PET-OMat-S (machine-learned potential) gives PtNiF2 (R-3m, No. 166) a lowest zone-center optical phonon frequency (negative if imaginary) of 12.91 cm^-1.

DFT-LDA predicts that Sc2Ag3Ga2 (C2/m, No. 12) has a N(E) within ~0.4 eV of EF of 0.551 states/eV per atom.

r2SCAN0 gives Rb2TeN2 (C2/c) a computed largest gap near EF of 3.505 eV and a computed energy separation between the highest filled and lowest empty states of 3.505 eV.

HSE gives the W3CrB4(100) surface (Imm2, No. 44) (thickness t = 6.1 Å) a work function of 4.47 eV.

HSE predicts that the (11-20) surface of YHfPt4Ga2 (P-6m2) (10.7 Å film) (remark: doubtful: it includes the strain energy of another functional's geometry) has a surface formation energy of 1.65 J/m².

DFT-LDA gives the (010) surface of La2OS2 (Cmc21) (22.9 Å film) (remark: doubtful: it includes the strain energy of another functional's geometry) a surface formation energy of 0.91 J/m².

GGA-PBEsol predicts that a neutral vacancy on the In sublattice (site 1 of 3) in In3NAsSb (Cm, No. 8) (36 atoms per supercell, pure elements as reference) has a ΔEf of 0.98 eV.

BEEF-vdW gives the CuBSSe(010) surface (Cc, No. 9) (thickness t = 14.4 Å) a valence band maximum below the vacuum level of 5.42 eV.

r2SCAN+rVV10 predicts that ZrMoGe (Pnma) has an E_form of -0.67 eV per atom.

r²SCAN predicts that FePt4Pd4 (I4/mmm, No. 139) has a net magnetization of 0.72 μB per atom.

As measured, bulk CaMoO4 (I41/a) has a band gap of 4.76 eV (single crystal, optical absorption edge). HSE06@PBE predicts that the scheelite-type CaMoO4(001) surface (I4_1/a, No. 88) (thickness t = 11.3 Å) has a computed direct band gap of 5.193 eV.

DFT-LDA predicts that a two-dimensional structure of Ca2PbI6 (P-31m, No. 162) (1-layer slab) has an electron affinity of 3.31 eV.

HSE predicts that a (100) surface slab of Ag4In5 (ca. 10 Å thick, outermost indium exchanged for tin) has a N(E) within ~0.2 eV of EF of 0.326 states/eV per atom.

GGA-PBEsol gives a substitutional Y impurity at the Ca site in ordered Sr0.8Ca0.2O (I4/m, No. 87) (1 of 4 replaced) a substitutional energy of -0.05 eV.

GGA-PBEsol gives the Ti4AuC2As(11-20) surface (P-6m2, No. 187) (thickness t = 4.6 Å) a work function of 3.95 eV.

r²SCAN predicts that a (11-20) surface slab of NbRuCo (~8 Å thick) has a work function of 4.69 eV.